Compound, Space group, System, expt., Method, Computed band gap [eV]
Ga2SeS, R3m, -, -, PBEsol+D3, 1.1
Mg2Cd3Se5, R-3m, -, -, DD-r2SCANH, 1.3
BaMg2O3, Immm, -, -, DFT (r2SCAN), 3.7
BaGeF6, R-3m, on the lattice of BaSiF6, -, r2SCANh, 8.3
2H-SnS2, P-3m1, -, band gap 2.3 eV (hexagonal), DD-RSH-CAM, 2.5
Ag2FeSnS4, Fmm2, -, -, HSEsol, 1.7
GaAl3N4, P-43m, at 20 GPa, "GaAl3N4 (alloy, P63mc): band gap 5.2 eV (film, doped, 295 K, photoluminescence)", DD-RSH-CAM, 5.6
cubic HfV2, -, on the lattice of TaV2, "unstrained HfV2 (C15 Laves (MgCu2 type), Fd-3m): band gap 0 eV (a metal, no gap)", DFT-PBEsol, 0.0